Simulation summary

Q: What does r²SCAN give for Cs₂AgSc₃F₁₂ [R3̄m, rhombohedral]?
A: The hole mass (in the ab plane) is 38 m_e and the hole mass (along c) is 12 m_e.

Q: What does r2SCAN+rVV10 give for HgCdTe₂ [I4̄2d, tetragonal]?
A: The hole mass (in the ab plane) is 0.53 m_e and the hole mass (along c) is 0.53 m_e.

Q: What does r²SCAN give for phenakite-type LiZnAsO₄?
A: The hole mass (in the ab plane) is 12 m_e and the hole mass (along c) is 6.5 m_e.

Task: estimate the r2SCAN+rVV10 result for MnS₆F₂ [C2/m, monoclinic].
Answer: hole mass (at 21° from [10−1]) 1.8 m_e, hole mass (at 26° from [101]) 3.2 m_e and hole mass (along b) 3.6 m_e

Task: estimate the r²SCAN result for CaTi₂SnO₆ [Amm2, orthorhombic].
Answer: hole mass (along c) 0.57 m_e, hole mass (along b) 2.9 m_e and hole mass (along a) 3.4 m_e

Q: What does r2SCAN+rVV10 give for CaTcCl₆ [C2/m, monoclinic]?
A: The hole mass (along a) is 7.6 m_e and the hole mass (along b) is 15 m_e.

Task: estimate the r²SCAN result for Lu₂TiO₅ [C2/c, monoclinic].
Answer: hole mass (at 19° from [101]) 2.2 m_e, hole mass (along b) 4.9 m_e and hole mass (at 7° from [10−1]) 5.1 m_e

Q: What does r²SCAN give for Ga₂GeSe₄ [Cccm, orthorhombic]?
A: The hole mass (along b) is 0.40 m_e, the hole mass (along c) is 0.73 m_e and the hole mass (along a) is 1.4 m_e.

Task: estimate the r2SCAN+rVV10 result for HgCdPCl₂ [C2/m, monoclinic].
Answer: hole mass (at 2° from a) 0.53 m_e, hole mass (along b) 0.65 m_e and hole mass (at 2° from the normal to the ab plane) 6.8 m_e

Task: estimate the r²SCAN result for RbNa₂GaO₃ [Cmcm, orthorhombic].
Answer: hole mass (along c) 4.5 m_e, hole mass (along b) 5.7 m_e and hole mass (along a) 9.6 m_e

Q: What does r²SCAN give for K₃ZnH₅ [I4/mcm, tetragonal]?
A: The hole mass (in the ab plane) is 3.5 m_e and the hole mass (along c) is 1.6 m_e.

Task: estimate the r²SCAN result for RbKPuO₄ [Cmcm, orthorhombic].
Answer: hole mass (along a) 3.7 m_e and hole mass (along c) 6.9 m_e

Task: estimate the r2SCAN+rVV10 result for C₁₀H₉I₃N₂ [P1̄, triclinic].
Answer: hole mass (at 5° from b) 1.9 m_e, hole mass (at 22° from the normal to the bc plane) 2.0 m_e and hole mass (normal to the ab plane) 25 m_e

Q: What does r2SCAN+rVV10 give for C₁₃H₁₇FO₂ [C2, monoclinic]?
A: The hole mass (along b) is 25 m_e.

Task: estimate the r2SCAN+rVV10 result for C20H32O2Si4 [P-1].
Answer: hole mass (at 14° from b) 4.4 m_e and hole mass (at 14° from the normal to the bc plane) 5.7 m_e

Task: estimate the r2SCAN+rVV10 result for stannite Cu₂CdSiTe₄.
Answer: hole mass (in the ab plane) 0.49 m_e and hole mass (along c) 0.46 m_e

Task: estimate the r²SCAN result for ZnS (zinc(II) sulfide) [P3m1, trigonal].
Answer: hole mass (in the ab plane) 0.97 m_e and hole mass (along c) 1.6 m_e
Experiment gives ZnS (P63mc) a hole mass of 0.49 m_e (in the basal plane, top). Experiment gives ZnS (wurtzite, P63mc) a hole mass of 1.4 m_e (along c).

Q: What does r2SCAN+U give for Pb₅Ti₅O₁₄ [P1, triclinic]?
A: The hole mass (at 9° from the normal to the ab plane) is 1.4 m_e, the hole mass (at 12° from b) is 2.9 m_e and the hole mass (at 15° from a) is 7.3 m_e.

Q: What does r2SCAN+rVV10 give for Sr₃PbBr₈ [C222, orthorhombic]?
A: The hole mass (along c) is 1.2 m_e, the hole mass (along a) is 2.1 m_e and the hole mass (along b) is 32 m_e.

Q: What does r²SCAN give for Na₂Al₂Se₃ [C2/m, monoclinic]?
A: The hole mass (at 3° from the normal to the ab plane) is 0.30 m_e, the hole mass (at 3° from a) is 3.3 m_e and the hole mass (along b) is 3.4 m_e.

Task: estimate the r²SCAN result for Tl₂CeCu₂S₄ [C2/m, monoclinic].
Answer: hole mass (along b) 0.70 m_e, hole mass (at 14° from a) 14 m_e and hole mass (at 14° from the normal to the ab plane) 35 m_e

Q: What does r²SCAN give for α-zinc diphosphate?
A: The hole mass (at 13° from [10−1]) is 1.1 m_e, the hole mass (along b) is 2.1 m_e and the hole mass (at 27° from [101]) is 9.5 m_e.

Q: What does r²SCAN give for Fr₂RaNb₂O₇ [C2/m, monoclinic]?
A: The hole mass (along a) is 2.2 m_e and the hole mass (along b) is 2.4 m_e.

Q: What does r2SCAN+rVV10 give for CsTlSiSe₃ [P1̄, triclinic]?
A: The hole mass (at 10° from a) is 0.98 m_e, the hole mass (at 13° from the normal to the ab plane) is 1.9 m_e and the hole mass (normal to the ac plane) is 2.8 m_e.